Calculated properties

Q: What does optPBE-vdW give for Zn₂GaPN₄ (space group I4̄, no. 82) ((001) plane strained biaxially by +3%, remaining dimensions unchanged)?
A: The calculated smallest direct gap is 2.389 eV.

Q: What does DFT-PBEsol give for BaSrAgBi (space group F4̄3m, no. 216) (remark: without LO-TO splitting)?
A: The top optical phonon is 100 cm⁻¹.

Task: estimate the DFT-HSE06 result for CaPdGa₂Pb (space group I4mm, no. 107).
Answer: calculated band gap 0.0 eV

Q: What does PET-OMat-S (machine-learned potential) give for TiNbMoGa (space group P4mm, no. 99)?
A: The lowest optical phonon at the zone centre (negative if imaginary) is 149.7 cm⁻¹.

Q: What does DFT-PBEsol give for CaRu₂P₂ (space group I4/mmm, no. 139)?
A: The density of states within about 0.2 eV of the Fermi level is 0.283 states/eV per atom.

Q: What does BEEF-vdW give for TaNi₂ (space group P6/mmm, no. 191)?
A: The volume is 13 Å³ per atom.
In experiments on TaNi2 (I4/mmm), the volume is 13.23 Å³/atom (diffraction).

Q: What does DFT-r2SCAN give for strontium hafnate (space group C2/m, no. 12) (remark: doubtful: two programs disagree under PBEsol)?
A: The energy of formation is -3.5 eV per atom.
In experiments on SrHfO3 (Pnma), the formation enthalpy is -426.26 kcal/mol (298 K).

Task: estimate the DFT-PBEsol result for BaNb₂F₆ (space group P3̄1m, no. 162) (remark: doubtful: the gap is so narrow that the bands may be inverted).
Answer: hole mass (harmonic mean over directions) 0.150 m_e

Q: What does DFT-PBEsol give for BaAgI₅Br (space group P1, no. 1)?
A: The energy of formation is -0.9 eV per atom.

Task: estimate the DFT-PBEsol result for La₂Cu₂Sn (space group Cmmm, no. 65).
Answer: resistivity at 300 K 71 μΩ cm

Q: What does rSCAN give for CuSn4 (space group Ccce)?
A: The density of states within about 0.4 eV of the Fermi level is 0.409 states/eV per atom.

Task: estimate the DFT-r2SCAN result for Sr₄GeS₅ (space group I4, no. 79) (pressurized to 4 GPa) (remark: without LO-TO splitting).
Answer: top optical phonon 269 cm⁻¹

Q: What does DFT-PBEsol give for Rh₅CuAl₄ (space group P4/mmm, no. 123)?
A: The volume is 13 Å³ per atom.

Task: estimate the r2SCAN+rVV10 result for SrCaNiGa (space group R3m, no. 160).
Answer: volume 29 Å³ per atom

Q: What does DFT-PBEsol give for Fr₂AgAsCl₆ (space group Fm3̄m, no. 225) ((001) plane strained biaxially by +2.4%, remaining dimensions unchanged)?
A: The energy relative to the unstrained cell is 6.421 meV/atom and the mean in-plane stress, positive in tension is 1.404 GPa.

Q: What does DFT-PBEsol give for aluminum diboride (space group P6/mmm, no. 191) (uniaxial strain ∥ [0001]: +1%, transverse dimensions constant) (remark: without LO-TO splitting)?
A: The top optical phonon is 988 cm⁻¹.
Measurements on unstrained AlB2 (hexagonal AlB2-type, P6/mmm) find a highest zone-centre phonon of 980 cm⁻¹ (Raman scattering).

Task: estimate the DFT-HSE06 result for KHS (space group R3m).
Answer: volume 24 Å³ per atom

Q: What does PET-MAD-S 1.6 (machine-learned potential) give for B3As2Sb (space group P-4m2) (remark: without LO-TO splitting)?
A: The top optical phonon is 734 cm⁻¹.

Task: estimate the DFT-r2SCAN result for WAlB₄ (space group P6/mmm, no. 191).
Answer: energy of formation -0.1 eV per atom

Task: estimate the r2SCAN+SOC result for HgIn₂SnI₄ (space group C2/m, no. 12).
Answer: mean electron mass 0.30 electron masses

Task: estimate the DFT-PBEsol result for SrCaMgAsP (space group Cmc2₁, no. 36).
Answer: energy of formation -1.1 eV per atom

Task: estimate the SevenNet-0 (machine-learned potential) result for Nb₂Ni (space group I4/mcm, no. 140) (remark: without LO-TO splitting).
Answer: top optical phonon 282 cm⁻¹

Q: What does DFT-r2SCAN give for CsRbPb2STe2 (space group Cm) (+3.6% shear strain between [001] and [010])?
A: The energy relative to the unstrained cell is 1.195 meV/atom and the shear stress is 0.243 GPa.

Q: What does SevenNet-0 (machine-learned potential) give for Mo₅CuAl₂ (space group P4̄m2, no. 115)?
A: The volume is 15 Å³ per atom.

Task: estimate the DFT-r2SCAN result for CdIn₂Te₂Se₂ (space group C2, no. 5).
Answer: mean distance from Te to its 3 nearest neighbours 2.812 Å

Q: What does DFT-PBEsol give for Fr₃CsBr₄Cl₄ (space group Amm2, no. 38)?
A: The mean electron mass is 1.06 electron masses.

Q: What does rVV10 give for Pb₃CdSSe₃ (space group Imm2, no. 44) (+0.5% (001) biaxial strain)?
A: The lowest optical phonon at the zone centre (negative if imaginary) is 23.28 cm⁻¹.

Task: estimate the DFT-r2SCAN result for BAlPSb (space group R3m).
Answer: volume 20 Å³ per atom

Q: What does rigid-ion Morse (force field) give for Mg2SnGeO6 (space group R3)?
A: The transverse speed of sound in a polycrystal is 3.885 km/s and the elastic Debye temperature is 586.5 K.

Q: What does DFT-PBEsol give for Ta₂Au₂In (space group I4/mmm, no. 139)?
A: The energy of formation is 0.0 eV per atom.

Task: estimate the DFT-PBEsol result for ordered K₁.₅Na₀.₅O (space group P4̄m2, no. 115).
Answer: calculated band gap 1.6 eV

Q: What does DFT-HSE06 give for Nb₃Ga (space group Pmmn, no. 59)?
A: The calculated band gap is 0.0 eV.
Measurements on Nb3Ga (phase not stated) find a band gap of 0 eV (a metal, no gap).